DFT results

Within r2SCAN meta-GGA, monoclinic Gd3Si2O6Cl5 (C2/m) (remark: the magnetic order is undecided) is found to have a maximum local moment m_max of 6.89 μ_B, a spontaneous magnetization of 0.00 T and a ferromagnetic stabilization energy relative to the lowest competing magnetic order of -1 meV per magnetic atom.
Within HSE06 hybrid DFT, monoclinic In6Se7 (P21/m) is found to have a calculated band gap of 0.31 eV. Experimentally, In6Se7 (P21/m) has a band gap of 0.77 eV (20 K, microtransmittance).